Cd2O4Ti [No. 12] by DFT-PBEsol (remark: without LO-TO splitting) => highest-frequency Γ mode without LO–TO splitting 676 cm-1
CdSSeTeZn2 [No. 8] by PET-OMat-S (machine-learned potential) => shear modulus (VRH average) 21.10 GPa, Hill Young's modulus E_H 55.31 GPa, Poisson's ratio (Voigt–Reuss–Hill average) 0.310, longitudinal sound velocity v_l (polycrystalline) 3.893 km/s, polycrystalline transverse sound velocity 2.041 km/s, θ_D from the mean sound velocity 228.5 K
Ag5Ba [No. 216] by DFT-r2SCAN => volume 21.9 Å3/atom [experiment: Ag5Ba (P6/mmm): volume 21.94 Å³/atom (diffraction)]
KScSe2 [No. 166] by MS1 => volume 26.8 Å3/atom
CsZn2BO3Cl2 [R32] by DFT-r2SCAN => enthalpy of formation -2.05 eV atom⁻¹
Mg4ZnS2TeSe2 [Cm] by DFT-r2SCAN => effective mass of electrons 0.22 m_0
AgBa2I6Tl [No. 146] by DFT-HSE06 => theoretical band gap 3.57 eV
CdHg4Mg2Se7 [No. 160] by DFT-PBEsol => frequency of the lowest Γ-point optical mode (negative values denote imaginary frequencies) 14.73 cm-1
PbSe2Zn [No. 160] by MS-PBEl => theoretical band gap 0.83 eV
H4S3SeSr2 [No. 8], -3% [001] uniaxial strain by evGW0@PBEsol => theoretical band gap 5.35 eV
RbSr2TaO5 [Immm] by PET-OMat-S (machine-learned potential) => frequency of the lowest Γ-point optical mode (negative values denote imaginary frequencies) 67.91 cm-1, lattice thermal conductivity (κ_xx + κ_yy + κ_zz)/3 at 300 K 3.386 W/m·K, average κ_L at 300 K (isotopically pure) 3.394 W/m·K
Cd2ZnS2Te [I-4m2] by DFT-PBEsol (remark: doubtful) => static dielectric constant κ 11.7
Au2MgTa [No. 47] by MS-B86bl => volume 17.2 Å3/atom
LaCuO2 [P63/mmc] by DFT-r2SCAN => volume 18.1 Å3/atom [experiment: LaCuO2 (R-3m): volume 18.10 Å³/atom (diffraction)]
Ca3BeN2O [P4/mmm] by SevenNet-0 (machine-learned potential) => enthalpy of formation -1.56 eV atom⁻¹
BrCl2In [No. 1] by r²SCAN+D4 => enthalpy of formation -1.37 eV atom⁻¹
Zn7Se3Te4 [R3m] by DFT-HSE06 => enthalpy of formation -0.70 eV atom⁻¹
Au2CdSiTe4 [No. 121] by DFT-r2SCAN => density 7.018 g/cc, average nearest-neighbour interatomic distance 2.642 Å, a-axis length 6.327 Å, cell parameter along the c axis 12.35 Å, mean distance between the cadmium site and the 4 closest atoms 2.875 Å
IrNaTe2 [No. 194], +1.5% (0001) biaxial strain by DFT-PBEsol => E(ε) − E(0) 4.358 meV atom⁻¹, average in-plane normal stress (+ tensile, − compressive) 1.794 GPa
BaFeO3 [No. 221], -1.5% (001) biaxial strain by DFT-HSE06 => theoretical band gap 0.00 eV
CrB-type SiY, -4.5% [010] uniaxial strain by DFT-PBEsol (remark: without LO-TO splitting) => highest-frequency Γ mode without LO–TO splitting 375 cm-1
KSe8 [No. 139] by r²SCAN+D4 => electronic DOS in a window of about ±0.2 eV centered on the Fermi energy 0.477 states/eV per atom
Y6Ag3AuIn2 [I4mm] by DFT-r2SCAN => electronic DOS in a window of about ±0.4 eV centered on the Fermi energy 0.663 states/eV per atom, frequency of the highest optical mode at Γ in the computed cell 173.3 cm-1, Y3Ag2In–Y3Au2In mixing energy (P4/mmm endmembers as reference) -2.538 meV atom⁻¹
Cu5Rh [No. 123] by DFT-PBEsol => electrical resistivity at 300 K 7.0 micro-ohm cm